C12H20N2NiO12 (P-1): theory against experiment

Volume
- calculated, r2SCAN+U+rVV10: 8.34 Å³/atom
- expt.: 8.73 Å³/atom (100 K, diffraction)